PBEsol predicts that Hf2ZrSiO8 (I-4m2) (-0.75% biaxial strain in the (001) plane) has a calculated direct band gap of 4.191 eV.

HSEsol predicts that TiWO5 (Pmn2_1, no. 31) (+1% biaxial strain in the (001) plane) has a calculated direct band gap of 3.346 eV.

GW (G0W0 from PBE) predicts that ordered TiPtGe0.5Si0.5 (P-4m2, no. 115) (+1.5% biaxial strain in the (001) plane) has a calculated direct band gap of 1.232 eV.

HSE06 gives cubic perovskite lead metastannate (at 4 GPa, started as Pm-3m) a calculated direct band gap of 4.159 eV. Measurements on PbSnO3 (Fd-3m) at ambient pressure find a band gap of 2.8 eV (powder, UV-vis diffuse reflectance).

PBE0@PBE predicts that W3MoS5Se3 (Pm) (at 2 GPa) has a calculated direct band gap of 2.376 eV.

GW (G0W0 from PBE) gives ordered Zr0.5Ti0.5O2 (Pnc2, no. 30) a calculated direct band gap of 4.814 eV. Experiment gives Zr0.5Ti0.5O2 (alloy, Pbcn) a band gap of 3.65 eV (diffuse reflectance at room temperature).

HSE06 gives silica (C2/c, no. 15) (-4.5% uniaxial strain along [010], other dimensions held) a calculated direct band gap of 7.561 eV. As measured, unstrained SiO2 (P42/mnm) has an optical gap of 8.75 eV (single crystal, 290 K, optical absorption threshold).

PBE predicts that an ultrathin sheet of ScSbSe3 has a calculated direct band gap of 1.400 eV.

PBE gives normal spinel manganese gallate a calculated direct band gap of 0.925 eV.

HSEsol gives alpha-quartz germania (P3_121, no. 152) a calculated direct band gap of 5.458 eV. In experiments on it, the band gap is 6.6 eV (hexagonal, quartz type).

LDA gives ordered W0.5Mo0.5S0.75Te1.25 (Pm, no. 6) (+1.5% uniaxial strain along [100]) a calculated direct band gap of 0.827 eV.

PBEsol predicts that CdBeSSe (R3m, no. 160) has a calculated direct band gap of 1.062 eV.

r2SCAN gives ordered PbS0.5Se0.25Te0.25 (I-4m2, no. 119) a calculated direct band gap of 0.430 eV.

HSE06@PBE gives ordered Ge0.5Si0.5C (P-6m2, no. 187) (+0.5% uniaxial strain along [0001]) a calculated direct band gap of 2.329 eV.

PBEsol gives LiMgN (Pnma) (-4.5% biaxial strain in the (100) plane, other dimensions held) a calculated direct band gap of 2.179 eV. In the lab, unstrained LiMgN (alloy, Fm-3m) shows a band gap of 3.3 eV.

PBE+D3(BJ) predicts that ordered Mo0.25W0.75S2 (Imm2, no. 44) (-2% biaxial strain in the (010) plane) has a calculated direct band gap of 1.391 eV. As measured, Mo0.25W0.75S2 (alloy, P63/mmc) has a band gap of 2.27 eV (1 layer, 300 K, scanning tunnelling spectroscopy).

optB86b-vdW predicts that ordered ZrGe0.5Si0.5O4 (Cmm2, no. 35) has a calculated direct band gap of 2.470 eV.

HSE03 gives Mg2TiSiO6 (Cm, no. 8) (on the lattice of Mg2SiGeO6) a calculated direct band gap of 5.240 eV.

HSE06@PBE predicts that ordered W0.5Mo0.5SeTe (P-6m2, no. 187) (+0.5% biaxial strain in the (0001) plane) (remark: doubtful: the step to a band edge, which was taken from another method's bands, may not hold here) has a calculated direct band gap of 1.249 eV.

PBE predicts that InAl2N3 (Cmc2_1, no. 36) has a calculated direct band gap of 2.161 eV.

HSE06@PBE predicts that Li2O (Fm-3m) (+0.8% biaxial strain in the (111) plane) has a calculated direct band gap of 6.987 eV.

r2SCAN predicts that α-boron has a calculated direct band gap of 2.018 eV. As measured, B (amorphous) has a smallest direct gap of 1.38 eV (film, from spectral dependence of imaginary permittivity, optical constants).

HSEsol gives BaFe2TiO6 (R3, no. 146) (+2% uniaxial strain along [0001], other dimensions held) a calculated direct band gap of 2.958 eV and a largest single-site spin moment (m_max) of 4.116 μ_B.

PW91 predicts that Cs2LiSbI6 (Fm-3m, no. 225) (at 1.5 GPa) has a calculated direct band gap of 2.208 eV.

r2SCAN predicts that zinc phosphide (Ia-3, no. 206) (at 5 GPa) has a calculated direct band gap of 0.537 eV. When Zn3P2 (tetragonal, P42/nmc) at ambient pressure is measured, the band gap is 1.5 eV (direct).

PBEsol gives ordered CuIn0.5Ga0.5O2 (P-3m1, no. 164) (at 6 GPa) a calculated direct band gap of 1.129 eV.

HSE03 gives ordered Sc0.5In0.25Al0.25N (R-3m, no. 166) a calculated direct band gap of 3.187 eV.

HSEsol predicts that an ultrathin sheet of ScSbSeTe2 has a calculated direct band gap of 1.537 eV.

HSE06@PBE predicts that an ultrathin sheet of SnSSe (+1.5% uniaxial strain in its plane, at right angles to a shortest lattice vector) has a calculated direct band gap of 2.088 eV.

r2SCAN predicts that Ba3Ti2SnO9 (Cmmm, no. 65) has a calculated direct band gap of 2.770 eV.

PBE predicts that HfTiO4 (I-4m2) (-3% biaxial strain in the (100) plane) has a calculated direct band gap of 2.524 eV.

PBE+D3 predicts that ordered Mg0.25Cd0.25Zn0.5O (Pm, no. 6) (+3% biaxial strain in the (100) plane) has a calculated direct band gap of 0.814 eV.